First-principles data

Calculations on Hg3In2 (space group I-43d, #220) with PBEsol yield a volume of 26.6 A^3/atom.
With r²SCAN, we obtain for ordered Mg0.2Zn0.8S (space group I-4, #82) a volume of 20.2 A^3/atom.
With r²SCAN, we obtain for SnIrO4 (space group Cmmm, #65) a volume of 11.5 A^3/atom.
With r²SCAN+rVV10, we obtain for NaAlS2 (space group Pbca, #61) a volume of 21.7 A^3/atom.
With r²SCAN, we obtain for LiGa2Al4SnAs7 (space group R3m, #160) a volume of 23.4 A^3/atom.
With r²SCAN+U, we obtain for Ni(ClO3)2 (space group P2_1, #4) a volume of 13.6 A^3/atom.
Calculations on Tl2Ni2O7 (space group Imma, #74) with r²SCAN+U yield a volume of 10.6 A^3/atom.
Calculations on CaCoB4 (space group Cmmm, #65) with LDA yield a volume of 8.9 A^3/atom.
With r²SCAN+rVV10, we obtain for BiScSe (space group P4/nmm, #129) a volume of 25.2 A^3/atom.
Calculations on Ta2Nb6B (space group Cmcm) with r²SCAN yield a volume of 16.5 A^3/atom.
With r²SCAN+rVV10, we obtain for Cu3Mg2SbO6 (space group R-3c, #167) a volume of 11.7 A^3/atom.
With r²SCAN+rVV10, we obtain for Al3AsSe3 (space group R3m, #160) a volume of 23.6 A^3/atom.
With r²SCAN+U, we obtain for Cu2HgO2 (space group C2/m) a volume of 14.7 A^3/atom.
Calculations on CsInSb2As2 (space group C2221) with r²SCAN+rVV10 yield a volume of 35.7 A^3/atom.
Calculations on BiIrS (space group P2_13, #198) with r²SCAN+rVV10 yield a volume of 19.5 A^3/atom.
Calculations on BeCl2 (space group I-42d, #122) with r²SCAN+rVV10 yield a volume of 20.0 A^3/atom. Experimentally, BeCl2 (Ibam) has a volume of 22.58 Å³/atom (diffraction).
Calculations on Dy2Ge6O2Se7 (space group P-3m1) with rev-vdW-DF2 yield a volume of 20.9 A^3/atom.
With r²SCAN, we obtain for ThRu3Si2 (space group P63/mcm) a volume of 16.3 A^3/atom.
With r²SCAN, we obtain for MnGaSi (space group I4/mmm, #139) a volume of 13.2 A^3/atom.
Calculations on Sn2GeAs2 (space group R-3m) with optB86b-vdW yield a volume of 23.8 A^3/atom.
With r²SCAN+rVV10, we obtain for CoSiSe (space group P2_1/c, #14) a volume of 14.7 A^3/atom.
Calculations on CaGd2ThAs4 (space group Cmmm, #65) with r²SCAN+rVV10 yield a volume of 26.2 A^3/atom.
With HSE06, we obtain for alpha-Zn3P2 (space group P4_2/nmc, #137) a volume of 18.7 A^3/atom. In the lab, Zn3P2 (P42/nmc) shows a volume of 18.59 Å³/atom (diffraction).
Calculations on Co4Be3Al (space group Im-3m, #229) with r²SCAN yield a volume of 9.3 A^3/atom.